DFT results

## Al2CS (P3m1)
MACE-MPA-0 (machine-learned potential) results
Hill shear modulus: 55.71 GPa
Young's modulus E in the Hill approximation: 142.3 GPa
single-crystal elastic constant C11: 234.5 GPa
single-crystal elastic constant C12: 96.00 GPa
single-crystal elastic constant C13: 33.06 GPa
single-crystal elastic constant C33: 185.6 GPa

## Ge2Si (I-4m2), +2% biaxial strain in the (001) plane, other dimensions held
MACE-MPA-0 (machine-learned potential) results
remark: without LO-TO splitting
highest-frequency Γ mode without LO–TO splitting: 313 1/cm

## zinc-blende gallium(III) arsenide, +0.75% biaxial strain in the (001) plane
HSE results
calculated min. direct gap: 0.909 eV
observed: unstrained GaAs (cubic, F-43m): band gap = 1.35 eV

## K6Si2O7 (P2_1/c), at 16 GPa
r²SCAN results
mean atomic volume: 13.8 A^3/atom
observed: K6Si2O7 (P21/c) at ambient pressure: volume = 17.05 Å³/atom (diffraction)

## rutile GeO2 (P42/mnm), +3% biaxial strain in the (001) plane
GGA-PBE results
strain perpendicular to the (001) plane: -1.600 %

## Ni2Pt2CoSi4 (P3m1)
GGA-PBEsol results
density of states within about 0.2 eV of the Fermi energy: 0.480 states/eV per atom

## NbTaO5 (Pmm2), -3% uniaxial strain along [001]
r²SCAN results
calculated min. direct gap: 2.853 eV

## HgCdSb (F-43m), on the lattice of AgCdSb
LDA (VWN) results
density of states within about 0.2 eV of the Fermi energy: 0.484 states/eV per atom
mean Fermi velocity ⟨vF⟩: 9.340 10⁵ m/s

## Sb4SeS (P-3m1)
MACE-MPA-0 (machine-learned potential) results
remark: doubtful: it includes the strain energy of another functional's geometry
formation energy from the elements: -0.10 eV/atom

## wurtzite zinc(II) sulfide (P6_3mc), +2.25% uniaxial strain along [0001]
PET-OMat-S+D3(BJ) (machine-learned potential) results
frequency of the lowest Γ-point optical mode (negative values denote imaginary frequencies): 72.01 1/cm

## M'-yttrium orthotantalate
PET-OMat-S (machine-learned potential) results
mean atomic volume: 12.6 A^3/atom
observed: volume = 12.22 Å³/atom (diffraction)

## ZrHfSi2O8 (I-4m2), at 10 GPa
GGA-PBEsol results
mean atomic volume: 10.3 A^3/atom

## MgNa4Te2Cl2 (I4/mmm), -1.5% uniaxial strain along [110]
GGA-PBE results
strain energy: 0.870 meV/atom
uniaxial stress (+ tensile, − compressive): -0.710 GPa

## Pd2Pt (I4/mmm), on the lattice of PtNi2
GGA-PBE results
density of states within about 0.2 eV of the Fermi energy: 1.425 states/eV per atom
mean Fermi velocity ⟨vF⟩: 4.050 10⁵ m/s

## Cs2PdBr3Cl (Amm2)
SevenNet-l3i5 (machine-learned potential) results
formation energy from the elements: -1.34 eV/atom

## InV2C (P6_3/mmc)
GGA-PBE results
mean atomic volume: 13.4 A^3/atom

## dhcp aluminium, at 3 GPa
MEAM (force field) results
mean atomic volume: 16.0 A^3/atom
observed: Al (Fm-3m) at ambient pressure: volume = 16.60 Å³/atom (diffraction)

## Mo2Se3Te (P3m1), +1% biaxial strain in the (0001) plane, other dimensions held
r²SCAN results
calculated min. direct gap: 1.043 eV
observed: Mo2Se3Te (alloy, P63/mmc): optical gap = 1.42 eV (1 layer, photoluminescence peak)

## TiAg3 (Pm-3m)
GGA-PBE results
bulk modulus: 93 GPa

## NbTi2Zr2N5 (Immm), +1.5% biaxial strain in the (100) plane
r²SCAN results
remark: doubtful
strain energy: 7.631 meV/atom

## lanthanum oxytelluride (I4/mmm), +2% biaxial strain in the (001) plane
GGA-PBE results
mean atomic volume: 23.1 A^3/atom
observed: unstrained La2O2Te (I4/mmm): volume = 22.26 Å³/atom (diffraction)

## Hf2SiRuN4 (Pmmm)
PET-OMat-S (machine-learned potential) results
mean atomic volume: 10.7 A^3/atom

## SiGe (P-3m1), -3% uniaxial strain along [0001]
GW (G0W0 from PBE) results
remark: doubtful: the step to a band edge, which was taken from another method's bands, may not hold here
calculated E_gap: 0.63 eV
observed: Si0.5Ge0.5 (alloy, amorphous): optical gap = 1.43 eV (film, hydrogenated a-Si,Ge:H, about 50 at.% Ge, magnetron sputtered, Tauc plot)

## tetragonal magnesium difluoride, +1% biaxial strain in the (001) plane, other dimensions held
GGA-PBEsol results
remark: without LO-TO splitting
highest-frequency Γ mode without LO–TO splitting: 490 1/cm
observed: unstrained MgF2 (rutile, P42/mnm): highest zone-centre phonon = 511.2 cm⁻¹ (single crystal, 300 K, Raman spectroscopy)